crystal & symmetry & system & method & remark & top zone-centre optical mode [1/cm] & measured \\
\hline
Mg$_3$HgTe$_4$ & P-43m & under 6 GPa pressure & DFT (PBEsol) & without LO-TO splitting & 309 & - \\
Rb2SeSO5 & P1 & - & r2SCAN meta-GGA & without LO-TO splitting & 1112 & - \\
Cd$_2$HgZnS$_4$ & R3m & +1% strain applied along the [1-100] axis & PET-OMat-S (machine-learned potential) & without LO-TO splitting & 302 & - \\
Mg2Cd3S3Te2 & R3m & -0.8% uniaxial strain along [11-20] & PET-OMat-S+D3(BJ) (machine-learned potential) & without LO-TO splitting & 370 & - \\
Hg$_2$Mg$_2$Se$_3$Te & P-4m2 & under biaxial strain of +0.8% in the (100) plane & PET-MAD-S 1.6 (machine-learned potential) & without LO-TO splitting & 296 & - \\
NbTaAl$_6$ & C2/m & - & PET-OMAD-S (machine-learned potential) & without LO-TO splitting & 340 & - \\
AlGa$_2$NAs$_2$ & Imm2 & +1.5% strain applied along the [100] axis & GAM & without LO-TO splitting & 434 & - \\
Mn$_2$FeAl & F-43m & - & r2SCAN meta-GGA & doubtful: the result may have an error that comes from the set-up or the analysis; without LO-TO splitting & 290 & - \\
beta1-Ni$_3$Si & - & shear strain of +4.5% between the [110] and [001] directions & DFT (PBEsol) & without LO-TO splitting & 349 & - \\
CsCdBi & P4/nmm & shear strain of +3.6% between the [100] and [001] directions & SevenNet-0 (machine-learned potential) & without LO-TO splitting & 100 & - \\
HfTaNbC$_3$ & Imm2 & -0.5% strain applied along the [100] axis & r2SCAN meta-GGA & without LO-TO splitting & 651 & - \\
WFe$_3$Si$_2$ & P4/mmm & +1.5% strain applied along the [100] axis & r2SCAN meta-GGA & without LO-TO splitting & 469 & - \\
Nb$_2$CrMn & Fm-3m & - & HSEsol & doubtful: a missing or small moment may come from starting with too little spin, or none; without LO-TO splitting & 284 & - \\
TaVAl2 & P4/mmm & - & MACE-MPA-0 (machine-learned potential) & without LO-TO splitting & 297 & - \\
zinc-blende HgSe & F-43m & under biaxial strain of -2% in the (111) plane & DFT (PBEsol) & without LO-TO splitting & 132 & unstrained HgSe (F-43m): highest zone-centre phonon 133 cm⁻¹ (90 K, Raman scattering) \\
GaAl$_3$P$_2$Bi$_2$ & R3m & under biaxial strain of +1.5% in the (0001) plane & DFT-LDA & without LO-TO splitting & 425 & - \\
In$_3$Ga$_2$P$_2$Sb$_3$ & C2 & under biaxial strain of -1.6% in the (010) plane & MACE-MPA-0 (machine-learned potential) & without LO-TO splitting & 327 & - \\
TiSi & Cmcm & - & HSE06 hybrid DFT & without LO-TO splitting & 467 & - \\
Pt$_3$Ag$_2$Cu & P-3m1 & -2% strain applied along the [11-20] axis & EAM (force field) & without LO-TO splitting & 234 & - \\
CsLi5Bi2 & P3m1 & - & PBEsol+D3(BJ) & without LO-TO splitting & 458 & - \\
Pb$_4$S$_3$Se$_3$Te$_2$ & P3m1 & - & rVV10 & without LO-TO splitting & 226 & - \\
chalcopyrite CuGaTe$_2$ & I-42d & -3% strain applied along the [110] axis & DFT (PBEsol) & without LO-TO splitting & 211 & - \\
TaVPd$_2$Si$_4$ & P4/mmm & - & r2SCAN meta-GGA & without LO-TO splitting & 350 & - \\
CdSm$_2$Y & P4mm & - & PET-OMat-S (machine-learned potential) & without LO-TO splitting & 121 & - \\